## Li2ZrWO6 (R3), -1.5% biaxial strain in the (0001) plane
vdW-DF-cx results
calculated minimum direct band gap: 3.200 eV

## TaAsO5 (Pnma), +2.4% shear strain between [100] and [001]
HSE06@PBE results
calculated minimum direct band gap: 4.911 eV

## 2H-MoTe2 (P63/mmc)
MS2 results
calculated minimum direct band gap: 1.005 eV
measured: smallest direct gap = 1.06 eV (spectroscopic ellipsometry)

## tetragonal lanthanum oxyfluoride, -3.6% uniaxial strain along [110]
HSE06@PBE results
calculated minimum direct band gap: 7.014 eV

## HgBr (mercurous bromide) (I4/mmm), +1.6% uniaxial strain along [100]
LDA (VWN) results
calculated minimum direct band gap: 2.442 eV

## Al5GaP6 (P31m)
HSE06@PBE results
calculated minimum direct band gap: 2.906 eV

## BaMgS2O7 (Ama2)
HSE06@PBE results
calculated minimum direct band gap: 2.194 eV

## MgZnSn2O6 (R3), at 6 GPa
GGA-PBEsol results
calculated minimum direct band gap: 2.189 eV

## SnSi5C6 (P3m1), -1.5% biaxial strain in the (10-10) plane
HSE06@PBE results
calculated minimum direct band gap: 3.521 eV

## Mg2CdZnO4 (P3m1), -1% biaxial strain in the (11-20) plane
HSE06@PBE results
calculated minimum direct band gap: 2.415 eV

## NaNbCl6 (sodium hexachloroniobate), 2D sheet
HSE06@PBE results
calculated minimum direct band gap: 3.997 eV

## NaGe (sodium germanide) (I4_1/acd)
PBE0@PBE results
calculated minimum direct band gap: 1.778 eV

## In2AlN3 (P3m1)
B3LYP results
calculated minimum direct band gap: 1.875 eV

## GeSi2O6 (C222), +1% biaxial strain in the (001) plane
r2SCAN+rVV10 results
calculated minimum direct band gap: 5.404 eV

## W3MoO12 (Pmm2)
HSEsol results
calculated minimum direct band gap: 1.406 eV

## SrHfO3 (strontium hafnate) (R3m), at 10 GPa
r²SCAN results
calculated minimum direct band gap: 4.673 eV
measured: SrHfO3 (Pnma): band gap = 6.1 eV (film, spectroscopic ellipsometry)